Formula & Symmetry & Case & expt. & Theory & Remark & Highest phonon wavenumber at q = 0 (without LO–TO splitting) [cm^-1] \\
\hline
orthorhombic PtCo$_{3}$Fe$_{2}$ & Cmmm & - & - & EAM (force field) & without LO-TO splitting & 319 \\
CdZnTe2 & P-4m2 & - & - & PET-MAD-S 1.6+D3(BJ) (machine-learned potential) & without LO-TO splitting & 176 \\
K2HgF2Cl2 & I4/mmm & - & - & PET-MAD-S 1.6 (machine-learned potential) & without LO-TO splitting & 418 \\
tetragonal LiKSe & P4/nmm & - & - & PBE+D4 & without LO-TO splitting & 370 \\
monoclinic GeSi$_{2}$O$_{6}$ & C2 & - & - & DFT-r2SCAN & without LO-TO splitting & 1121 \\
zincblende BAs & - & - & highest zone-centre phonon = 697.7 cm⁻¹ (zinc blende, single crystal, Raman spectroscopy) & DFT-r2SCAN & without LO-TO splitting & 697 \\
TaNbC2 & P4/mmm & -0.75% uniaxial strain along [110] & - & DFT-PBEsol & without LO-TO splitting & 613 \\
Cs4Sn3S3 & Fmm2 & - & - & PET-OMat-S (machine-learned potential) & without LO-TO splitting & 315 \\